Computed values

GW (G₀W₀@HSE06) gives mercurous iodide (space group I4/mmm) a computed E_gap of 3.18 eV. Measurements on it find a band gap of 2.37 eV (at 300 K, by optical absorption, on a single crystal). PBEsol predicts that SnGaInPt3La3 (space group Pm) has a DOS within ~0.2 eV of EF of 0.597 states/eV per atom. HSE06 predicts that CsRbPb2Br6 (space group P4/mmm) (+3.6% shear strain between [110] and [001]) has a computed E_gap of 2.26 eV. rev-vdW-DF2 predicts that SnGeBi4Te8 (space group Cm) (uniaxial strain ∥ [010]: -1.5%) has a strain energy per atom of 1.124 meV atom⁻¹ and a uniaxial stress (tension positive) of -0.704 GPa. PBEsol predicts that Ga4MgCa (space group P6/mmm) (using the SrMgGa4 cell parameters) has a DOS within ~0.2 eV of EF of 0.404 states/eV per atom. HSE06 predicts that InKS2 (space group Pna2_1) has a computed smallest direct gap of 3.141 eV and a median ħω of optical transitions of 6.945 eV. r2SCAN gives Ag3V (space group I4/mmm) (remark: not the ground state) a mean atomic volume of 17.1 Å³/atom. r2SCAN0 gives C2As2F12N2Te4 (space group P2_1/c) (under 2 GPa) a computed E_gap of 2.88 eV.